First-principles data

crystal; space group; case; measured; method; remark; magnetization M [μB per atom]
orthorhombic PdCo4; Cmcm; uniaxial strain ∥ [100]: +3%; -; DFT (PBE); -; 1.47
tetragonal V2MnRb2O7; P-421m; -; -; r2SCAN meta-GGA; -; 0.42
NiMn; Amm2; at 10 GPa; -; DFT (PBEsol); -; 0.00
monoclinic Fe4Li2OF8; Cc; -; -; r2SCAN meta-GGA; -; 0.00
Cd3MnO4; Pm-3m; -1.5% uniaxial strain along [001]; -; DFT (PBE); -; 0.00
rhombohedral Fe4O3S3; R32; -; -; TPSS; not the ground state; 1.05
orthorhombic Ni8GdAs2P3; Pmmn; -; -; PBE+U; -; 0.51
monoclinic Cr2Hg4As3I3; Pm; -; -; DFT-LDA; -; 0.66
cubic NiAu3; Pm-3m; at the lattice parameters of Pt3Ni; -; DFT (PBEsol); doubtful; 0.00
tetragonal FeNi; P4/mmm; -; Fe0.5Ni0.5 (alloy, Fm-3m): saturation moment per atom = 1.69 μB (experimental value quoted from Swartzendruber et al.); DFT (PBEsol); -; 1.46
ScBi2FeO6; R3; +2% biaxial strain in the (0001) plane; -; PBE0; -; 0.50
orthorhombic NiPtFeTi; Pmmm; at the lattice parameters of MnFePtNi; -; DFT (PBE); -; 0.47